## rhombohedral SrHgO2 (R-3m), start: r²SCAN
GW (G0W0 from r²SCAN) results
computed band gap: 4.63 eV

## monoclinic RuI2F4 (C2/m)
r²SCAN+rVV10 results
energy of formation: -1.35 eV/atom

## RbVF3 (P63/mmc)
r²SCAN results
computed least direct gap: 2.47 eV

## rhombohedral CrH3TeO6 (R3)
r²SCAN results
energy of formation: -1.30 eV/atom

## cubic Nb6Ni16Si7 (Fm-3m)
r²SCAN results
density: 8.07 g/cm³
energy above competing phases: -61 meV/atom
cohesive energy: 5.64 eV/atom
states at Fermi level: 0.63 per eV per atom

## monoclinic HgPdV2S4 (C2/m), NSP calculation
r²SCAN results
volume: 17.7 Å³/atom

## orthorhombic Na3AlP2 (Ibam)
HSE results
computed band gap: 2.19 eV

## tetragonal Sr4Fe3CrO8 (P4/mmm)
r²SCAN results
volume: 13.7 Å³/atom

## rhombohedral CuScS2 (R-3m)
r²SCAN+rVV10 results
density: 3.34 g/cm³
energy above competing phases: 121 meV/atom
cohesive energy: 5.01 eV/atom

## tetragonal NpBi (P4/mmm)
GGA-PBE results
net moment: 2.38 μB/atom

## rhombohedral ordered Cs0.5Na0.5GaH4 (R-3)
r²SCAN results
net moment: 0.00 μB/atom

## cubic MgTi3N (Pm-3m)
r²SCAN results
computed band gap: 0.00 eV

## hexagonal KBF4 (P6_222)
GGA-PBE results
volume: 19.3 Å³/atom
measured: KBF4 (Pnma): volume = 11.61 Å³/atom (diffraction)

## monoclinic SrMnF5 (C2/c)
r²SCAN+U results
density: 3.50 g/cm³
energy above competing phases: -14 meV/atom

## cubic Na3Sb (Fm-3m)
GGA-PBE results
computed least direct gap: 0.39 eV
measured: Na3Sb (hexagonal, Na3As type, P63/mmc): band gap = 1.1 eV (n-type)

## stibioclaudetite (SbAsO3) (P2_1/c)
r²SCAN+rVV10 results
energy of formation: -1.39 eV/atom

## PdGeS (Cc)
r²SCAN+rVV10 results
energy of formation: -0.46 eV/atom

## cubic ZrH (Pm-3)
GGA-PBEsol results
volume: 12.0 Å³/atom
measured: ZrH (P42/mmc): volume = 13.01 Å³/atom (diffraction)

## Mo2RuH2 (P3m1)
r²SCAN results
bulk modulus: 282 GPa

## orthorhombic TlOCl (Pmmn)
r²SCAN+rVV10 results
energy of formation: -0.89 eV/atom

## TiCuSiAs (P4/nmm)
r²SCAN+rVV10 results
density: 6.17 g/cm³
energy above competing phases: 37 meV/atom
cohesive energy: 4.76 eV/atom
states at Fermi level: 0.24 per eV per atom

## monoclinic Li3CoO4 (P2/c)
r²SCAN+U+rVV10 results
energy of formation: -1.58 eV/atom

## monoclinic Cu2GeTe2Se (Cc)
r²SCAN+rVV10 results
volume: 24.6 Å³/atom

## monoclinic Mn2F5 (P2_1)
r²SCAN+U results
density: 3.92 g/cm³
energy above competing phases: -1 meV/atom
measured: Mn2F5 (phase not stated): density = 3.86 g/cm³ (powder, directly measured, not X-ray)

## Cs2CrI4 (Cmce)
r²SCANh results
band gap by r2SCANh: 1.46 eV
excess of the least direct gap over the band gap by r2SCANh: 0.05 eV

## monoclinic ordered Ba0.5Sr0.5I2 (P2_1/m)
r²SCAN+rVV10 results
volume: 40.1 Å³/atom

## hexagonal UTaB4 (P6/mmm)
r²SCAN results
energy of formation: -0.78 eV/atom

## triclinic MoCl5 (P-1)
r²SCAN+U+rVV10 results
energy of formation: -0.90 eV/atom
measured: MoCl5 (NbCl5 type, C2/m): formation enthalpy = -530 kJ/mol

## 1T-VSe2
r²SCAN+rVV10 results
density: 5.63 g/cm³
energy above competing phases: 10 meV/atom
cohesive energy: 4.29 eV/atom
states at Fermi level: 0.45 per eV per atom

## Li6NICl2 (C2/m)
HSE results
computed band gap: 3.70 eV

## orthorhombic HfNiB (Pnma)
r²SCAN results
shear modulus: 123.4 GPa
Young's modulus: 311 GPa

## hexagonal CaCo2O4 (P-6)
r²SCAN+U results
volume: 9.4 Å³/atom